Computed values

At the HSE06+D3(BJ) level, Pt3PdSe8 (space group R-3m) (+5.4% shear strain between [11-20] and [0001]) shows an average DOS within approximately ±0.4 eV of the Fermi level of 0.067 states/eV per atom.

At the HSE06 level, tetragonal Y5AgSe8 (space group I-4) (+3.38% shear strain between [001] and [100]) shows an onset energy of strong light absorption (abs. coeff. 10/μm) of 2.962 eV, a reflectance at 589 nm of 26.88 %, an index of refraction at 589 nm of 3.154, an optical extinction coefficient at a wavelength of 589 nm of 0.000, an index of refraction at 193 nm of 1.952 and an optical extinction coefficient at a wavelength of 193 nm of 1.992.

At the PBEsol level, tetragonal Mn2Co4GeSb (space group P4/mmm) shows an average DOS within approximately ±0.2 eV of the Fermi level of 0.321 states/eV per atom and a largest atomic spin magnetic moment of 3.319 μB.

According to HSEsol, monoclinic Cr3Te2Se2 (space group C2/m) (spins ferromagnetic) has a largest atomic spin magnetic moment of 3.629 μB.

At the OFR2 level, rhombohedral ThBi (space group R-3m) (+1% uniaxial strain along [0001]) shows a volume of 30.2 Å³/atom.

According to r²SCAN+D3(BJ), monoclinic C3H6N6O5 (space group P2_1/c) (at 1.5 GPa) has an a-axis length of 9.861 Å, a unit cell dimension c of 9.934 Å, a density ρ of 1.931 g/cm3, an average nearest-neighbor distance of 1.178 Å, a minimum first-shell distance around N of 1.009 Å and a largest N–ligand distance in the first coordination shell of 1.386 Å. When C3H6N6O5 (P21/c) is measured, a = 10.165, b = 7.812, c = 9.959 Å (173 K, X-ray diffraction, on the paper's own axes).

According to PBEsol, tetragonal CoPd4Zn (space group P4/mmm) (at 12 GPa) has a volume of 12.9 Å³/atom.

At the PBEsol level, tetragonal NbZn2In (space group P4/mmm) (on the lattice of NbZn2Al) shows an average DOS within approximately ±0.2 eV of the Fermi level of 0.214 states/eV per atom, a ⟨vF⟩ of 7.410 10⁵ m/s, a Hill-averaged shear modulus GH of 103.5 GPa, a VRH Young's modulus of 264.6 GPa, an elastic constant C11 of 321.7 GPa and an elastic constant C12 of 177.9 GPa.

According to PBEsol, cubic SrVO3 (+1.5% uniaxial strain along [110], other dimensions held) (remark: doubtful) has a net magnetization of 0.06 μ_B/atom.

At the PET-OMat-S (machine-learned potential) level, orthorhombic AlBiSe (space group Pnma) shows a frequency of the lowest Γ-point optical mode (negative values denote imaginary frequencies) of 24.36 cm^-1.

According to PBEsol, rhombohedral Rb3TaSeTe3 (space group R3m) has a volume of 39.8 Å³/atom.

According to rev-vdW-DF2, monoclinic VSn2S3Te2Se (space group Cm) (on the lattice of TaSn2S3Te2Se) (remark: doubtful) has an average DOS within approximately ±0.2 eV of the Fermi level of 0.539 states/eV per atom.